Calculated properties

rock-salt GaTe (space group Fm-3m), -3% uniaxial strain along [111] by LDA (remark: without LO-TO splitting) => top optical phonon 103 cm⁻¹ [expt.: unstrained GaTe (C2/m): highest zone-centre phonon 284 cm⁻¹ (Raman scattering)]
B2 RuV, +4.5% strain along [111], no Poisson relaxation by HSE06 => computed band gap 0.00 eV [expt.: unstrained RuV (CsCl type, Pm-3m): band gap 0 eV (a metal, no gap)]
Ge₇Pb₂Si (space group Cm, monoclinic) by HSE06 => density of states within about 0.4 eV of the Fermi level 0.053 states/eV per atom
AlAs₂In₂Sb (space group P3m1, trigonal) by PBEsol => lowest optical phonon at the zone centre (negative if imaginary) 31.76 cm⁻¹, mean lattice thermal conductivity at 300 K 8.551 W/(m K), lattice thermal conductivity across the c axis at 300 K 9.599 W/(m K), mean lattice thermal conductivity at 300 K with a single isotope of each element 8.570 W/(m K)